trigonal CoPtAsI (P3m1, trigonal) was studied in SevenNet-0 (machine-learned potential) (remark: without LO-TO splitting), where its highest Γ-point phonon frequency equals 264 1/cm.

Within SevenNet-l3i5+D3(BJ) (machine-learned potential), monoclinic Sc₅InN₆ (P2/m, monoclinic) is found to have a volume of 11.5 Å^3/atom.

Within r²SCAN+rVV10, SnReS4 (P2/m) (at 4 GPa) (remark: doubtful: the average over energy may be far from the value at the Fermi level itself, and can even change the other way) is found to have a density of states within about 0.2 eV of the Fermi energy of 0.583 states/eV per atom.

Within PW91, wurtzite ZnO (ε_[1-100] = +1%, uniaxial) is found to have a volume of 12.2 Å^3/atom. As measured, unstrained ZnO (P63mc) has a volume of 11.90 Å³/atom (298 K, diffraction).